With HSE06, we obtain for monazite-type VLaO4 a calculated largest gap near EF of 5.270 eV and a calculated occupied-unoccupied gap of 5.270 eV. Experiment gives it a band gap of 3.5 eV (monoclinic monazite, powder).
Calculations on Ru substituting for Os in Li4OsH6 in R-3c (1 in 4) with HSE06 yield a calculated largest gap near EF of 3.925 eV and a calculated occupied-unoccupied gap of 3.925 eV.
With HSE06, we obtain for Si2CN4 in Aea2 a calculated largest gap near EF of 5.782 eV and a calculated occupied-unoccupied gap of 5.782 eV.
With HSE06, we obtain for fluorine on the nitrogen site (F_N) (site 1 of 2) in orthorhombic ZnGeN2 (substituted fraction x = 1/16) a calculated largest gap near EF of 3.091 eV and a calculated occupied-unoccupied gap of 3.091 eV. When undoped ZnGeN2 (Pna21) is measured, the band gap is 3.2 eV (powder, diffuse reflectance at room temperature).
Calculations on NbSe2IBr in P-1 with r²SCANh yield a calculated largest gap near EF of 1.770 eV and a calculated occupied-unoccupied gap of 1.770 eV.
Calculations on Cd3B2O6 in P-1 with PBEsol yield a calculated largest gap near EF of 1.660 eV and a calculated occupied-unoccupied gap of 1.660 eV.
With PBEsol, we obtain for LaCuOTe in P4/nmm a calculated largest gap near EF of 1.059 eV and a calculated occupied-unoccupied gap of 1.059 eV. Measurements on it find a band gap of 2.29 eV (powder, 293 K, diffuse reflectance).
With r²SCAN+D3(BJ), we obtain for neutral antisite sulfur on the selenium sublattice (S_Se) (site 3 of 3) in In4Se3S in Pmm2 (calculated in a cell of 32 atoms) a calculated largest gap near EF of 0.925 eV and a calculated occupied-unoccupied gap of 0.925 eV.
With r²SCAN+rVV10, we obtain for CdI2-type SiS2 in P-3m1 a calculated largest gap near EF of 1.706 eV and a calculated occupied-unoccupied gap of 1.706 eV.
With PBEsol, we obtain for Tl2AgAsSe4 in P1 a calculated largest gap near EF of 0.854 eV and a calculated occupied-unoccupied gap of 0.854 eV.
Calculations on zinc on the indium site (Zn_In) (4-fold site) in In2Te3 in P1 (substituted fraction x = 1/14) with r2SCAN (remark: doubtful: the cells may differ in a second way, such as a distortion that only some of them made, so their differences needn't come from the stated change) yield a calculated largest gap near EF of 0.585 eV and a calculated occupied-unoccupied gap of 0.000 eV. Experimentally, undoped In2Te3 (F-43m) has a band gap of 1.2 eV.
Calculations on Ni substituting for Zn in wurtzite ZnS in P63mc (1 in 18) with TM yield a calculated largest gap near EF of 1.304 eV and a calculated occupied-unoccupied gap of 0.000 eV. Measurements on undoped ZnS (2H, P63mc) find a band gap of 3.91 eV (2 K, gap at Gamma).